Simulation summary

MnP-type IrSi was studied in r²SCAN, where its a-axis length equals 5.537 angstrom, its b equals 3.265 angstrom, its unit-cell parameter c equals 6.254 angstrom, its volumetric mass density equals 12.94 g/cm³, its mean nearest-neighbour (NN) spacing equals 2.404 angstrom and its shortest interatomic distance equals 2.404 angstrom. Experiment gives it a = 5.558, b = 3.211, c = 6.273 Å (diffraction, on the paper's own axes) and a density of 13.065 g/cm³ (X-ray).
InTlK<sub>2</sub>O<sub>4</sub> (P2/m) was studied in r²SCAN, where its a-axis length equals 5.861 angstrom, its b equals 3.375 angstrom and its unit-cell parameter c equals 6.408 angstrom.
Cl-site Br (3-fold site) in Mn<sub>3</sub>Na<sub>2</sub>Cl<sub>8</sub> (R-3m) (1 in 16) was studied in r²SCAN, where its a-axis length equals 7.443 angstrom, its unit-cell parameter c equals 19.55 angstrom, its average bond length at the dopant site (3 nearest neighbors) equals 2.685 angstrom and its ΔV<sub>atom</sub>/V<sub>atom</sub> equals 0.752 %.
Te-site I (next to 3 Mo) in VMoS<sub>3</sub>Te (P3m1) (16.7% I) was studied in rVV10, where its a-axis length equals 3.311 angstrom, its unit-cell parameter c equals 25.22 angstrom, its average bond length at the dopant site (3 nearest neighbors) equals 2.802 angstrom and its ΔV<sub>atom</sub>/V<sub>atom</sub> equals -0.366 %.
Within r²SCAN, Fe<sub>3</sub>Ti<sub>2</sub>Zr (P4/mmm) is found to have an a-axis length of 3.010 angstrom and a unit-cell parameter c of 9.070 angstrom.
Within r²SCAN, Al substituting for Si (site 2 of 2) in W2TiSi2C5 (P3m1) (1 in 8) is found to have an a-axis length of 3.163 angstrom, a unit-cell parameter c of 13.86 angstrom, an average bond length at the dopant site (4 nearest neighbors) of 2.027 angstrom and a ΔV<sub>atom</sub>/V<sub>atom</sub> of 0.795 %.
Ca2Ir3O8 (R-3m) was studied in r²SCAN, where its a-axis length equals 6.286 angstrom and its unit-cell parameter c equals 15.01 angstrom.
Within r²SCAN, Si-site Ir in Mg<sub>2</sub>SiO<sub>4</sub> (Fd-3m) (1 in 4) is found to have an a-axis length of 8.182 angstrom, an average bond length at the dopant site (4 nearest neighbors) of 1.931 angstrom and a ΔV<sub>atom</sub>/V<sub>atom</sub> of 4.539 %.
Within r²SCAN, Sb-site P in YSbS<sub>3</sub> (P2<sub>1</sub>/m) (1 in 6) is found to have an a-axis length of 7.514 angstrom, a b of 3.985 angstrom, a unit-cell parameter c of 7.691 angstrom, an average bond length at the dopant site (3 nearest neighbors) of 2.185 angstrom and a ΔV<sub>atom</sub>/V<sub>atom</sub> of -1.586 %.
Within r2SCAN+rVV10, S-site Cl (site 4 of 5) in Re<sub>2</sub>Mo<sub>2</sub>S<sub>5</sub>Te<sub>3</sub> (Pm) (1 in 10) is found to have an a-axis length of 5.830 angstrom, a b of 3.220 angstrom, a unit-cell parameter c of 13.39 angstrom, an average bond length at the dopant site (3 nearest neighbors) of 2.515 angstrom and a ΔV<sub>atom</sub>/V<sub>atom</sub> of 1.636 %.
Within r²SCAN, Ag substituting for Hg (site 4 of 7) in CdHg7S4Se4 (Pm) (1 in 14) is found to have an a-axis length of 7.418 angstrom, a b of 4.228 angstrom, a unit-cell parameter c of 14.19 angstrom, an average bond length at the dopant site (4 nearest neighbors) of 2.569 angstrom and a ΔV<sub>atom</sub>/V<sub>atom</sub> of -0.920 %.
ordered CoGa<sub>0.2</sub>Al<sub>0.8</sub> (P4/mmm) was studied in PBEsol, where its a-axis length equals 2.828 angstrom, its unit-cell parameter c equals 14.11 angstrom, its volumetric mass density equals 6.950 g/cm³, its mean nearest-neighbour (NN) spacing equals 2.445 angstrom and its shortest interatomic distance equals 2.443 angstrom.
Within HSE06, Fe substituting for Si (site 1 of 2) in Y2Si2O7 (P21/m) (1 in 8) is found to have an a-axis length of 5.022 angstrom, a b of 8.110 angstrom, a unit-cell parameter c of 7.383 angstrom, an average bond length at the dopant site (4 nearest neighbors) of 1.764 angstrom and a ΔV<sub>atom</sub>/V<sub>atom</sub> of 0.524 %.
Mg-site Al in Ag<sub>3</sub>AuMg (C2/c) (1 in 6) was studied in r²SCAN, where its a-axis length equals 4.030 angstrom, its b equals 21.12 angstrom, its unit-cell parameter c equals 4.047 angstrom, its average bond length at the dopant site (12 nearest neighbors) equals 2.879 angstrom and its ΔV<sub>atom</sub>/V<sub>atom</sub> equals -0.592 %.
O-site Se in Cu<sub>2</sub>SrO<sub>2</sub> (I4<sub>1</sub>/amd) (1 in 20) was studied in HSE06, where its a-axis length equals 5.558 angstrom, its unit-cell parameter c equals 9.902 angstrom, its average bond length at the dopant site (2 nearest neighbors) equals 2.200 angstrom and its ΔV<sub>atom</sub>/V<sub>atom</sub> equals 3.343 %.
Within r²SCAN, CaYO4 (Cm) is found to have an a-axis length of 6.659 angstrom, a b of 3.779 angstrom, a unit-cell parameter c of 6.466 angstrom, a volumetric mass density of 3.966 g/cm³, a mean nearest-neighbour (NN) spacing of 1.926 angstrom and a conventional-cell β of 96.81 deg.
Within r2SCAN+D3(BJ), In-site Pb (site 1 of 4) in Ga<sub>4</sub>In<sub>4</sub>Se<sub>7</sub>Te (Pm) (25% Pb) is found to have an a-axis length of 6.881 angstrom, a b of 3.955 angstrom, a unit-cell parameter c of 16.69 angstrom, an average bond length at the dopant site (4 nearest neighbors) of 2.827 angstrom and a ΔV<sub>atom</sub>/V<sub>atom</sub> of 1.981 %.
NbBa<sub>2</sub>N<sub>3</sub> (C2/c) was studied in r²SCAN, where its a-axis length equals 6.175 angstrom, its b equals 11.82 angstrom and its unit-cell parameter c equals 13.28 angstrom. As measured, it has a = 6.132 Å (diffraction, on the paper's own axes).
Within r²SCAN, B-site Se in low-pressure Mg<sub>3</sub>BN<sub>3</sub> (1 in 8) is found to have an a-axis length of 3.549 angstrom, a unit-cell parameter c of 16.13 angstrom, an average bond length at the dopant site (2 nearest neighbors) of 1.779 angstrom and a ΔV<sub>atom</sub>/V<sub>atom</sub> of 1.520 %.
Pt substituting for Rh in BaRhSbO6 (P312) (1 in 6) was studied in r²SCAN, where its a-axis length equals 5.272 angstrom, its unit-cell parameter c equals 5.778 angstrom, its average bond length at the dopant site (6 nearest neighbors) equals 1.997 angstrom and its ΔV<sub>atom</sub>/V<sub>atom</sub> equals 0.220 %.
Within r²SCAN, VSr<sub>2</sub>N<sub>3</sub> (C2/c) is found to have an a-axis length of 5.704 angstrom, a b of 10.98 angstrom, a unit-cell parameter c of 12.29 angstrom and a conventional-cell β of 90.85 deg. Experiment gives it a = 5.71, b = 10.952, c = 12.288 Å (powder X-ray diffraction, on the paper's own axes).
ordered PtS<sub>1.5</sub>Se<sub>0.5</sub> (Cm) was studied in HSE06+D3, where its a-axis length equals 12.06 angstrom, its b equals 3.576 angstrom, its unit-cell parameter c equals 6.193 angstrom, its volumetric mass density equals 8.181 g/cm³, its mean nearest-neighbour (NN) spacing equals 2.388 angstrom and its conventional-cell β equals 120.8 deg.
Within r²SCAN, Zn-site Li in Zn<sub>2</sub>Au<sub>3</sub>Sr (P6/mmm) (25% Li) is found to have an a-axis length of 5.787 angstrom, a unit-cell parameter c of 4.124 angstrom, an average bond length at the dopant site (6 nearest neighbors) of 2.651 angstrom and a ΔV<sub>atom</sub>/V<sub>atom</sub> of -0.802 %.
AlGa<sub>6</sub>InN<sub>8</sub> (F-43m) was studied in r²SCAN, where its a-axis length equals 9.110 angstrom.